DFT results

Calculations on L12 TaCo3 in Pm-3m with GGA-PBE yield a density of 12.36 g/cm³, an energy above competing phases of 7 meV/atom, a cohesive energy of 6.04 eV/atom and a states at Fermi level of 0.83 per eV per atom. Experimentally, it has a density of 12.25 g/cm³ (α, Cu3Au type, X-ray density, metastable phase, X-ray diffraction).
With r2SCAN meta-GGA, we obtain for the (001) surface of Rh2Pt3Ga in C2/m a work function of 5.4 eV.
Calculations on 2H-barium manganite in P63/mmc, No. 194 with r²SCAN+U yield a volume of 14 Å³ per atom. In experiments on it, the volume is 13.54 Å³/atom (diffraction).
Calculations on the H_{i} defect in TaWSi4 in C2/m, No. 12 with r2SCAN meta-GGA yield a binding energy of one added H atom of -0.78 eV, a volume that one added H atom takes up of 2.4 Å³ and a change of the cell's net moment with one H atom added of 0.00 μB.